Simulation summary

* FeGaAl (space group P42/mmc): DFT (PBEsol) (remark: not the ground state) second-order elastic constant C13 105.6 GPa, second-order elastic constant C33 310.0 GPa, second-order elastic constant C44 66.66 GPa, largest on-site spin moment 0.877 μ_B, Poisson's ratio (Hill) 0.269, vL (polycrystal) 6.151 km/s
* PdGe (space group F-43m): DFT (r2SCAN) atomic volume 21.7 A^3/atom; vs experiment: PdGe (Pnma): volume = 15.75 Å³/atom (diffraction)
* Zr2TiPd2Si3 (space group Cmc21), lattice parameters set to Zr2TiCo2Si3 values: DFT (r2SCAN) mean NN distance 2.424 angstrom, ⟨dNN⟩ (Pd site, 4-fold coordination) 2.375 angstrom
* MgIn2SeSTe2 (space group P1), P1-ordered, unlike-pair fraction 67%: DFT (r2SCAN) calculated electronic band gap 1.59 eV